| crystal | symmetry | case | method | remark | result | experiment |
|---|---|---|---|---|---|---|
| CoCs3O3 | P2_1/c, No. 14 | - | r2SCAN | - | largest spin moment on one atom 2.840 μB | - |
| Eu3Ge2Zn6 | Im-3m, No. 229 | - | PBE+U | - | largest spin moment on one atom 6.770 μB | - |
| CrKO7P2 | C2, No. 5 | cell parameters taken from KCrAs2O7 | PBEsol | - | largest spin moment on one atom 2.846 μB | - |
| manganese(II) selenide (MnSe) | I-4m2, No. 119 | -3.6% biaxial strain parallel to (110) | r2SCAN | - | largest spin moment on one atom 4.299 μB | - |
| CuRh2O4 | Fd-3m | -0.75% uniaxial strain along [110] | AM05 | - | largest spin moment on one atom 0.136 μB | CuRh2O4 (I41/amd): ordered moment 0.56 μB (for Cu, reduced by quantum fluctuations, at 4 K, by neutron diffraction, on a powder) |
| HgMn2SeTe2 | P3m1, No. 156 | - | LDA | not the ground state | largest spin moment on one atom 4.123 μB | - |
| cubic O3SrV | Pm-3m, No. 221 | FM ordering | RPBE | doubtful | largest spin moment on one atom 0.375 μB | - |
| double perovskite La2LiO6Ru | - | -2.25% biaxial strain parallel to (010) | HSE06@PBE | - | largest spin moment on one atom 1.902 μB | unstrained La2LiO6Ru (P21/c): ordered moment 2.2 μB (powder, for Ru, neutron diffraction) |
| LaO9Sr3V2 | P6_3/mmc, No. 194 | - | r2SCAN | - | largest spin moment on one atom 0.440 μB | - |
| Na2Y2V3O10 | I4/mmm | - | r2SCAN | - | largest spin moment on one atom 1.000 μB | - |
| WTi2ReS8 | P-6m2 | -0.8% biaxial strain in the (0001) plane | PBE+D3(BJ) | doubtful | largest spin moment on one atom 0.367 μB | - |
| Br6GdNa3 | R3, No. 146 | +1.5% uniaxial deformation along [0001] | LDA | - | largest spin moment on one atom 6.900 μB | - |
| AgCrF6K2 | Fm-3m, No. 225 | - | PBEsol | - | largest spin moment on one atom 2.796 μB | - |
| iron(III) oxyfluoride (FeOF) | Pmn2_1, No. 31 | - | PBEsol+U | - | largest spin moment on one atom 4.224 μB | FeOF (tetragonal, P42/mnm): ordered moment 4.8 μB (for Fe, neutron diffraction) |
| BaCrO2 | P4/mmm, No. 123 | -2% biaxial strain parallel to (001) | PBE | - | largest spin moment on one atom 2.653 μB; energy relative to the unstrained cell 9.361 meV/atom; mean in-plane stress, positive in tension -4.181 GPa | - |
| CuF6FeRb | C2/c, No. 15 | - | r2SCAN | - | largest spin moment on one atom 4.250 μB | - |